{"formula": "Al2 Ga2 Sr1 Y1", "sg": "Imm2, no. 44", "xc": "hybrid DFT (HSE06)", "bulk modulus [GPa]": 63}
{"formula": "YCo2Ge2", "sg": "I4/mmm", "xc": "DFT (r2SCAN)", "resistivity times mean free path, ρλ (along c) [10⁻¹⁶ Ω m²]": 10.34}
{"formula": "AuIrS2", "sg": "R-3m", "case": "+2% uniaxial strain along [0001], other dimensions held", "xc": "mBJ", "calculated smallest direct gap [eV]": 1.901}
{"formula": "LaMoN3", "sg": "Pmc21", "xc": "hybrid DFT (HSE06)", "formation energy [eV/atom]": -0.90}
{"formula": "Be1 Hg2 Te3", "sg": "Cmc2_1, no. 36", "xc": "DFT (r2SCAN)", "lattice constant a [Å]": 13.20, "lattice constant b [Å]": 7.641, "lattice constant c [Å]": 7.234, "density [g/cm³]": 7.220, "mean distance to the nearest neighbour [Å]": 2.576}
{"formula": "Bi1 Sb1 Se1 Te2", "sg": "P2/m, no. 10", "case": "-1.5% strain applied along the [010] axis", "xc": "PET-OMAD-S+D3(BJ) (machine-learned potential)", "energy relative to the unstrained cell [meV/atom]": 0.855, "uniaxial stress, positive in tension [GPa]": -0.626}
{"formula": "Cr4 Ga1", "sg": "I4/m, no. 87", "xc": "DFT-PBEsol", "remark": "without LO-TO splitting", "highest zone-center phonon [cm-1]": 344}
{"formula": "Mn1 Rh1 Sn1 Ti1", "sg": "F-43m, no. 216", "case": "at the lattice parameters of TiMnRhGe", "xc": "DFT (r2SCAN)", "mean distance to the nearest neighbour [Å]": 2.573, "mean distance from the Sn site to its 8 nearest neighbours [Å]": 2.573}
{"formula": "ordered Zr0.5Ti0.5S2", "sg": "P-3m1, no. 164", "xc": "PBEsol on HSE06 bands with spin–orbit coupling", "hole mobility at 300 K (along c) [cm²/(V s)]": 89.91, "hole mobility at 300 K (normal to the strained plane) [cm²/(V s)]": 89.91}
{"formula": "Be3 S2 Sn1 Te2", "sg": "P3m1, no. 156", "case": "under an applied pressure of 6 GPa", "xc": "DFT-PBEsol", "remark": "without LO-TO splitting", "highest zone-center phonon [cm-1]": 703}
{"formula": "KGaPH", "sg": "P3m1", "xc": "MS2", "volume [Å³/atom]": 20.2}
{"formula": "perovskite KZnF3", "sg": "Pm-3m", "xc": "TM", "volume [Å³/atom]": 13.3, "measured": "volume 13.29 Å³/atom (diffraction)"}
{"formula": "Al1 Ga1 In2 Sb4", "sg": "Cm, no. 8", "xc": "GW (G₀W₀@HSE06)", "calculated smallest direct gap [eV]": 0.774}
{"formula": "Ni2 Pd1 Pt1 Si2", "sg": "P4mm, no. 99", "xc": "SCAN", "formation energy [eV/atom]": -0.73}
{"formula": "SnPtS2Te2", "sg": "P2/m", "case": "-3.6% uniaxial strain along [100], other dimensions held", "xc": "rVV10", "remark": "doubtful: it relaxed to a cell whose proportions differ from the given one's by over 8%", "calculated band gap [eV]": 0.00}
{"formula": "Li1 O2 Sb1", "sg": "C2/c, no. 15", "xc": "r2SCAN+D4", "formation energy [eV/atom]": -1.72}
{"formula": "B4 Hf1 Ta1", "sg": "Pmmm, no. 47", "xc": "hybrid DFT (HSE06)", "calculated band gap [eV]": 0.00}
{"formula": "Nb1 Si2", "sg": "Cmcm, no. 63", "xc": "DFT (r2SCAN)", "remark": "without LO-TO splitting", "highest zone-center phonon [cm-1]": 449}
{"formula": "Ba2 P1", "sg": "I4/mmm, no. 139", "xc": "DFT-PBEsol", "highest zone-centre vibration of the computed cell [cm⁻¹]": 221.1}
{"formula": "Ag1 Ca1", "sg": "Cmcm, no. 63", "xc": "DFT (LDA)", "volume [Å³/atom]": 24.6, "measured": "volume 27.22 Å³/atom (diffraction)"}
{"formula": "Au1 Br7 Pb1 Sn1", "sg": "P1, no. 1", "xc": "DFT (r2SCAN)", "calculated band gap [eV]": 1.19}
{"formula": "Ba2 Hf2 O7 Sr1", "sg": "I4/mmm, no. 139", "xc": "DFT (r2SCAN)", "volume [Å³/atom]": 15.5}
{"formula": "B2 Co2 Ta1", "sg": "Fmmm, no. 69", "xc": "hybrid DFT (HSE06)", "volume [Å³/atom]": 9.4}
{"formula": "SrBi2ZrO6", "sg": "R3", "xc": "hybrid DFT (HSE06)", "calculated smallest direct gap [eV]": 4.291}